First-principles data

1. monoclinic ZrMoS₄ in Pm, no. 6, under biaxial strain of +3% in the (001) plane, other dimensions fixed: TASK near-Fermi-level density of states (DOS, window half-width ≈ 0.2 eV) 0.526 states/eV per atom
2. rhombohedral BaPdAg₂ in R3̄m, no. 166: r2SCAN+SOC near-Fermi-level density of states (DOS, window half-width ≈ 0.2 eV) 0.444 states/eV per atom, Fermi velocity averaged over the Fermi surface 6.009 10⁵ m/s
3. rhombohedral ordered InAs₀.₂Sb₀.₈ in R3m, no. 160: hybrid DFT (HSE06) near-Fermi-level density of states (DOS, window half-width ≈ 0.2 eV) 0.025 states/eV per atom
4. trigonal SrSbAs in P3m1, no. 156, lattice parameters set to BaSbAs values: AM05 near-Fermi-level density of states (DOS, window half-width ≈ 0.2 eV) 0.255 states/eV per atom
5. L21 HfNi₂Ga, lattice parameters set to TiNi₂Ga values: DFT (LDA) near-Fermi-level density of states (DOS, window half-width ≈ 0.2 eV) 0.651 states/eV per atom, Fermi velocity averaged over the Fermi surface 3.583 10⁵ m/s, largest single-site spin moment (m_max) 0.000 μ_B
6. orthorhombic Cd₄SSeTe₂ in Pmm2, no. 25: DFT (r2SCAN) near-Fermi-level density of states (DOS, window half-width ≈ 0.2 eV) 0.224 states/eV per atom
7. fluorite-type nickel disilicide, +0.75% (110) biaxial strain: HISS near-Fermi-level density of states (DOS, window half-width ≈ 0.2 eV) 0.223 states/eV per atom, Fermi velocity averaged over the Fermi surface 7.739 10⁵ m/s, total energy per atom referenced to zero strain 0.667 meV per atom, average in-plane stress (σxx + σyy)/2 (tensile > 0) 1.747 GPa
8. orthorhombic CaLaPdCu in Amm2, no. 38: HSEsol near-Fermi-level density of states (DOS, window half-width ≈ 0.2 eV) 0.557 states/eV per atom, Fermi velocity averaged over the Fermi surface 4.314 10⁵ m/s
9. orthorhombic TaPt₂ in Cmcm, no. 63: vdW-DF-C09 near-Fermi-level density of states (DOS, window half-width ≈ 0.2 eV) 0.401 states/eV per atom
10. Sr2ZnCd3Pb2Si2 in C2: DFT (LDA) near-Fermi-level density of states (DOS, window half-width ≈ 0.2 eV) 0.420 states/eV per atom
11. tetragonal Nb₃Ru₄Al in I4/mmm, no. 139: DFT (r2SCAN) near-Fermi-level density of states (DOS, window half-width ≈ 0.2 eV) 0.697 states/eV per atom
12. Sc3Ru2Cu in P4/mmm: rev-vdW-DF2 near-Fermi-level density of states (DOS, window half-width ≈ 0.2 eV) 0.590 states/eV per atom
13. tetragonal Cu₅Sn₂ in P4/mmm, no. 123, lattice parameters set to Pt₅Sn₂ values: OFR2 near-Fermi-level density of states (DOS, window half-width ≈ 0.2 eV) 0.351 states/eV per atom
14. rhombohedral boron antimonide in R3̄m, no. 166: r2SCAN+rVV10 near-Fermi-level density of states (DOS, window half-width ≈ 0.2 eV) 0.043 states/eV per atom
15. Ga4AsSb3 in P3m1: vdW-DF-cx near-Fermi-level density of states (DOS, window half-width ≈ 0.2 eV) 0.037 states/eV per atom
16. trigonal Ga₂AlPSb₂ in P3m1, no. 156, under biaxial strain of +2% in the (101̄0) plane, other dimensions fixed: DFT (r2SCAN) near-Fermi-level density of states (DOS, window half-width ≈ 0.2 eV) 0.030 states/eV per atom, total energy per atom referenced to zero strain 9.405 meV per atom, average in-plane stress (σxx + σyy)/2 (tensile > 0) 2.751 GPa
17. tetragonal V₂TaIr in P4₂/mmc, no. 131: vdW-DF-cx near-Fermi-level density of states (DOS, window half-width ≈ 0.2 eV) 0.721 states/eV per atom
18. rhombohedral NiCo₃GeSi₃ in R3, no. 146: SCAN near-Fermi-level density of states (DOS, window half-width ≈ 0.2 eV) 0.382 states/eV per atom
19. trigonal CaMn₂P₂ in P3̄m1, no. 164, uniaxial strain ε = +1.5% along [0001]: TPSS near-Fermi-level density of states (DOS, window half-width ≈ 0.2 eV) 0.613 states/eV per atom, DOS spin polarization near EF 19.18 %, largest single-site spin moment (m_max) 2.139 μ_B; vs measured: unstrained CaMn2P2 (P-3m1): ordered moment = 4.2 μB (single crystal, for Mn, 6 K, single-crystal neutron diffraction)
20. tetragonal SrRhIrGe₂ in I4̄m2, no. 119: hybrid DFT (HSE06) near-Fermi-level density of states (DOS, window half-width ≈ 0.2 eV) 0.206 states/eV per atom
21. ZrNbW2N4 in Pmm2: TM near-Fermi-level density of states (DOS, window half-width ≈ 0.2 eV) 0.286 states/eV per atom
22. tetragonal BaMnGa₂Ge in P4/mmm, no. 123: DFT-PBEsol near-Fermi-level density of states (DOS, window half-width ≈ 0.2 eV) 0.403 states/eV per atom, G_Hill 56.15 GPa, VRH-averaged elastic modulus E 137.5 GPa, single-crystal elastic constant C11 207.6 GPa, single-crystal elastic constant C12 18.95 GPa, single-crystal elastic constant C13 18.01 GPa
23. monoclinic In₃GaP₂Sb₂ in C2/m, no. 12: DFT (LDA) near-Fermi-level density of states (DOS, window half-width ≈ 0.2 eV) 0.450 states/eV per atom
24. tetragonal Ba₂MnZn₂Sb₂O₂ in I4/mmm, no. 139: r2SCAN+rVV10 near-Fermi-level density of states (DOS, window half-width ≈ 0.2 eV) 0.047 states/eV per atom, DOS spin polarization near EF 52.62 %, largest single-site spin moment (m_max) 4.248 μ_B
25. cubic Nb₆InSn in Pm3̄, no. 200, uniaxial strain ε = +2% along [001]: DFT (r2SCAN) near-Fermi-level density of states (DOS, window half-width ≈ 0.2 eV) 1.320 states/eV per atom, total energy per atom referenced to zero strain 1.614 meV per atom, uniaxial normal stress (compression negative) 2.197 GPa
26. cubic Ru₂Si in Fm3̄m, no. 225, at 12 GPa: DFT (r2SCAN) near-Fermi-level density of states (DOS, window half-width ≈ 0.2 eV) 0.967 states/eV per atom, Fermi velocity averaged over the Fermi surface 5.453 10⁵ m/s
27. Ca2ZnY in P4mm: HISS+SOC near-Fermi-level density of states (DOS, window half-width ≈ 0.2 eV) 0.881 states/eV per atom, Fermi velocity averaged over the Fermi surface 2.891 10⁵ m/s
28. WPtCd in P4/nmm, -3% biaxial strain in the (001) plane: WC near-Fermi-level density of states (DOS, window half-width ≈ 0.2 eV) 0.403 states/eV per atom
29. LaNi2As2 in I4/mmm: WC near-Fermi-level density of states (DOS, window half-width ≈ 0.2 eV) 0.525 states/eV per atom
30. TaIr2Cu in P4/mmm: DFT (LDA) near-Fermi-level density of states (DOS, window half-width ≈ 0.2 eV) 0.184 states/eV per atom, Fermi velocity averaged over the Fermi surface 5.758 10⁵ m/s
31. MoPd3 in I4/mmm: hybrid DFT (HSE06) near-Fermi-level density of states (DOS, window half-width ≈ 0.2 eV) 0.519 states/eV per atom, Fermi velocity averaged over the Fermi surface 5.452 10⁵ m/s, G_Hill 96.36 GPa, VRH-averaged elastic modulus E 254.3 GPa, single-crystal elastic constant C11 319.5 GPa, single-crystal elastic constant C12 212.6 GPa
32. tetragonal Sc₂VAlN in P4/mmm, no. 123: MS2 near-Fermi-level density of states (DOS, window half-width ≈ 0.2 eV) 0.586 states/eV per atom, DOS spin polarization near EF -12.01 %, largest single-site spin moment (m_max) 1.176 μ_B